DFT results

| Formula | Symmetry | Case | Theory | Remark | Volume per atom [A^3/atom] | expt. |
|---|---|---|---|---|---|---|
| B$_{5}$P$_{2}$Bi$_{2}$Sb | R3m | (11$\bar{2}$0) plane strained biaxially by -3.6% | r2SCAN+D3(BJ) | - | 15.3 | - |
| BaPt$_{2}$Si | Pmmn | - | MACE-MPA-0 (machine-learned potential) | - | 23.3 | - |
| ordered CdSe$_{0.5}$Te$_{0.5}$ | P3m1 | (11$\bar{2}$0) plane strained biaxially by +2% | GGA-PBEsol | - | 31.5 | - |
| Mg$_{3}$PdAu$_{5}$Zn$_{3}$ | Imm2 | +1% strain applied along the [100] axis | CHGNet 0.3.0 (machine-learned potential) | - | 16.8 | - |
| Cs$_{2}$HfClBr$_{5}$ | I4mm | - | WC | - | 34.6 | - |
| Ti2NbCo3 | Amm2 | at 5 GPa | GGA-PBEsol | - | 12.9 | - |
| Ni$_{9}$PdSn$_{2}$ | P4/mmm | - | GGA-PBEsol | - | 12.1 | - |
| C$_{7}$H$_{7}$IO$_{4}$ | P$\bar{1}$ | - | rVV10 | - | 11.3 | - |
| MoReS$_{3}$Se | P3m1 | at 2 GPa | rev-vdW-DF2 | - | 17.8 | - |
| Fe$_{7}$Sn | I4/mmm | - | GGA-PBEsol | - | 12.0 | - |
| Ta$_{5}$WRu$_{6}$ | Immm | - | GGA-PBEsol | - | 15.3 | - |
| ordered PbS$_{0.25}$Se$_{0.75}$ | Cmmm | - | TM | - | 28.2 | - |
| MgLa4Ag2Zn | R-3m | -0.5% uniaxial strain along [0001] | HSE | - | 28.8 | - |
| LiNbIrAl | P-42m | -1.6% biaxial strain in the (100) plane | GGA-PBEsol | - | 14.3 | - |
| B20 CrGe | P213 | -0.75% uniaxial strain along [111] | r²SCAN | doubtful | 13.8 | - |
| Sb$_{2}$Te$_{3}$ | Fmm2 | - | r2SCAN+D3(BJ) | - | 33.5 | Sb2Te3 (R-3m): volume 31.97 Å³/atom (302 K, diffraction) |